Simulation summary

Q: What does r2SCAN give for MnP-type molybdenum monoarsenide in Pnma?
A: The bulk modulus is 179 GPa.

Task: estimate the r2SCAN result for SmMnO3 in Pnma.
Answer: bulk modulus 163 GPa
As measured, it has a bulk modulus of 149 GPa (orthorhombic perovskite, 300 K, synchrotron powder XRD in diamond anvil cell).

Q: What does r2SCAN give for Cr<sub>2</sub>Ga<sub>6</sub>Hf<sub>3</sub> in Pmmn?
A: The bulk modulus is 112 GPa.

Task: estimate the r2SCAN+rVV10 result for Ag<sub>8</sub>CeTe<sub>6</sub> in R-3.
Answer: bulk modulus 36 GPa

Task: estimate the r2SCAN+U result for Li<sub>9</sub>Mn<sub>10</sub>O<sub>20</sub> in P-1.
Answer: bulk modulus 104 GPa

Task: estimate the r2SCAN result for skutterudite As<sub>3</sub>Ni.
Answer: bulk modulus 104 GPa

Task: estimate the r2SCAN+rVV10 result for Ge<sub>2</sub>Pd<sub>2</sub>Sr in I4/mmm.
Answer: bulk modulus 90 GPa

Task: estimate the r2SCAN+rVV10 result for AlAs<sub>4</sub>Ca<sub>3</sub>Na<sub>3</sub> in P6<sub>3</sub>mc.
Answer: bulk modulus 42 GPa

Task: estimate the r2SCAN result for MoSi2-type Ti2Zn in I4/mmm.
Answer: bulk modulus 122 GPa

Task: estimate the r2SCAN result for H<sub>6</sub>PtSr<sub>2</sub> in Cmce.
Answer: bulk modulus 47 GPa

Q: What does r2SCAN give for Ta4GaC3 in P63/mmc?
A: The bulk modulus is 254 GPa.

Q: What does r2SCAN give for NaCl-type scandium monophosphide?
A: The bulk modulus is 103 GPa.

Task: estimate the r2SCAN result for Ca<sub>2</sub>Cl<sub>5</sub>Na in Cmcm.
Answer: bulk modulus 23 GPa

Q: What does r2SCAN give for trigonal Sm<sub>2</sub>O<sub>2</sub>Se in P-3m1?
A: The bulk modulus is 114 GPa.

Task: estimate the r2SCAN+rVV10 result for Hg<sub>2</sub>S<sub>2</sub>Se<sub>2</sub>Si in C2.
Answer: bulk modulus 40 GPa

Q: What does r2SCAN give for H<sub>4</sub>LaTh in I4<sub>1</sub>/amd?
A: The bulk modulus is 80 GPa.

Q: What does r2SCAN give for ordered Mg<sub>0.75</sub>Zn<sub>0.25</sub>S in Pmn2<sub>1</sub>?
A: The bulk modulus is 64 GPa.

Task: estimate the r2SCAN result for ZrNiIr in Imma.
Answer: bulk modulus 224 GPa

Task: estimate the r2SCAN+rVV10 result for CsMgCl<sub>3</sub> (caesium magnesium chloride) in P6<sub>3</sub>/mmc.
Answer: bulk modulus 20 GPa

Q: What does r2SCAN give for TiP<sub>2</sub> (titanium diphosphide) in Pnma?
A: The bulk modulus is 137 GPa.

Q: What does r2SCAN+rVV10 give for bayerite (ATH)?
A: The bulk modulus is 63 GPa.
As measured, Al(OH)3 (phase not stated) has a bulk modulus of 49 GPa.

Q: What does r2SCAN give for Ag<sub>2</sub>Se (disilver selenide) in Pnma?
A: The bulk modulus is 63 GPa.

Task: estimate the r2SCAN result for Ag<sub>5</sub>Au<sub>4</sub>Li in Cmmm.
Answer: bulk modulus 111 GPa

Task: estimate the r2SCAN result for KIF<sub>4</sub> (potassium tetrafluoroiodate(III)) in I4/mcm.
Answer: bulk modulus 23 GPa

Task: estimate the r2SCAN result for O<sub>3</sub>PtSr<sub>2</sub> in Immm.
Answer: bulk modulus 114 GPa

Q: What does r2SCAN give for orthorhombic DyThNi<sub>4</sub> in Pmmm?
A: The bulk modulus is 117 GPa.

Q: What does r2SCAN+rVV10 give for AsInSeZn in R3m?
A: The bulk modulus is 61 GPa.

Task: estimate the PBEsol result for TbZn in Pm-3m.
Answer: bulk modulus 66 GPa

Q: What does r2SCAN give for Mg<sub>2</sub>P<sub>2</sub>Zn in Ibca?
A: The bulk modulus is 67 GPa.

Q: What does r2SCAN give for Fe13Ti7O30 in P1?
A: The bulk modulus is 198 GPa.

Q: What does r2SCAN give for ordered Hf<sub>0.25</sub>Zr<sub>0.75</sub>C in Pm-3m?
A: The bulk modulus is 234 GPa.

Q: What does r2SCAN give for InBi (indium monobismuthide) in P4/nmm?
A: The bulk modulus is 30 GPa.